First-principles data

BiNbO4 (space group Pnna) by r2SCANh → calculated least direct gap 4.37 eV, calculated band gap with spin-orbit coupling 4.07 eV, density 7.29 g/cm³, energy above competing phases -43 meV/atom; vs expt.: band gap = 3.08 eV (powder, diffuse reflectance); BiNbO4 (phase not stated): density = 7.297 g/cm³ (from XRD lattice parameters); BiNbO4 (P-1): optical gap = 3.36 eV (at an unstated temperature, by diffuse reflectance, on a polycrystal)
CaO<sub>12</sub>Ta<sub>2</sub>Ti<sub>2</sub>Zn<sub>2</sub> (space group P-1) by HSE06 → calculated least direct gap 5.02 eV, density 5.86 g/cm³
GePdS<sub>3</sub> (space group C2/m) by HSE06 → calculated least direct gap 2.42 eV, calculated band gap with spin-orbit coupling 2.17 eV
BaCu<sub>2</sub>S<sub>4</sub> (space group P4<sub>2</sub>/mnm) by HSE06 → calculated least direct gap 1.09 eV, calculated band gap with spin-orbit coupling 0.64 eV
CsK<sub>2</sub>P (space group P-3m1) by HSE06 → calculated least direct gap 1.04 eV
I<sub>6</sub>PtTl<sub>2</sub> (space group P2<sub>1</sub>/c) by HSE06 → calculated least direct gap 1.42 eV
CAsOF<sub>7</sub> (space group Cm, #8) by HSE06 → calculated least direct gap 7.41 eV
As<sub>2</sub>Cd<sub>3</sub>HgIn<sub>2</sub>S<sub>4</sub> (space group P1) by HSE06 → calculated least direct gap 1.26 eV, density 5.43 g/cm³
KLuO<sub>2</sub> (space group R-3m) by HSE06 → calculated least direct gap 5.38 eV, calculated band gap with spin-orbit coupling 5.33 eV, density 6.64 g/cm³, energy above competing phases -158 meV/atom
Zr3GeO8 (space group I-42m) by HSE06 → calculated least direct gap 5.97 eV, density 6.03 g/cm³, energy above competing phases 6 meV/atom
NbO<sub>5</sub>U (space group Pbcm) by HSE06 → calculated least direct gap 3.14 eV
Cu<sub>4</sub>P<sub>10</sub>Sn (space group R3m) by HSE06 → calculated least direct gap 1.59 eV, density 4.11 g/cm³, energy above competing phases -20 meV/atom
Tl4BaSe7 (space group P4/mbm) by HSE06 → calculated least direct gap 1.20 eV, calculated band gap with spin-orbit coupling 1.11 eV
Au<sub>2</sub>MgO<sub>4</sub> (space group I4<sub>1</sub>) by r²SCAN → calculated least direct gap 1.86 eV
AlGaRb<sub>2</sub>Sn<sub>4</sub> (space group Cc) by HSE06 → calculated least direct gap 0.84 eV
ZnSb2 (space group P21/c) by r2SCANh → calculated least direct gap 0.97 eV, density 5.53 g/cm³, energy above competing phases -58 meV/atom
KZnAlAs<sub>2</sub> (space group P3m1, #156) by HSE06 → calculated least direct gap 1.33 eV
Mg4HfN4 (space group I-4) by HSE06 → calculated least direct gap 2.64 eV
Mg5ZnSn6Sb12 (space group I-4) by HSE06 → calculated least direct gap 0.60 eV
Ba7Ru2O12 (space group P21212) by HSE06 → calculated least direct gap 2.86 eV
CaMgS<sub>4</sub>Sn<sub>2</sub> (space group R3m) by r2SCAN+rVV10 → calculated least direct gap 0.81 eV
Ca<sub>4</sub>FNa<sub>5</sub>O<sub>16</sub>V<sub>4</sub> (space group I-4) by HSE06 → calculated least direct gap 5.54 eV
Ag2CuF8 (space group P21/c) by HSE06 → calculated least direct gap 1.30 eV
AlCuIn<sub>2</sub>Li<sub>2</sub>Te<sub>6</sub> (space group I-42d) by HSE06 → calculated least direct gap 2.04 eV
HgZnGa4O8 (space group F-43m) by HSE06 → calculated least direct gap 2.88 eV
Cu<sub>2</sub>HfTe<sub>3</sub> (space group C2/m) by HSE06 → calculated least direct gap 0.72 eV
K3BSe3 (space group P63/m) by HSE06 → calculated least direct gap 2.99 eV, density 2.54 g/cm³, energy above competing phases 33 meV/atom
As<sub>3</sub>KSi<sub>3</sub> (space group Cmc2<sub>1</sub>) by HSE06 → calculated least direct gap 1.68 eV
In5SnIrSi2O8S (space group I4) by r2SCANh → calculated least direct gap 2.23 eV, calculated band gap with spin-orbit coupling 2.15 eV, density 6.77 g/cm³, energy above competing phases 104 meV/atom
O<sub>7</sub>Sn<sub>2</sub>Ta<sub>2</sub> (space group P2<sub>1</sub>) by HSE06 → calculated least direct gap 3.37 eV
brannerite-type magnesium metavanadate (space group C2/m) by HSE06 → calculated least direct gap 4.17 eV
GeMgO<sub>6</sub>Te (space group P312) by HSE06 → calculated least direct gap 4.80 eV, calculated band gap with spin-orbit coupling 4.71 eV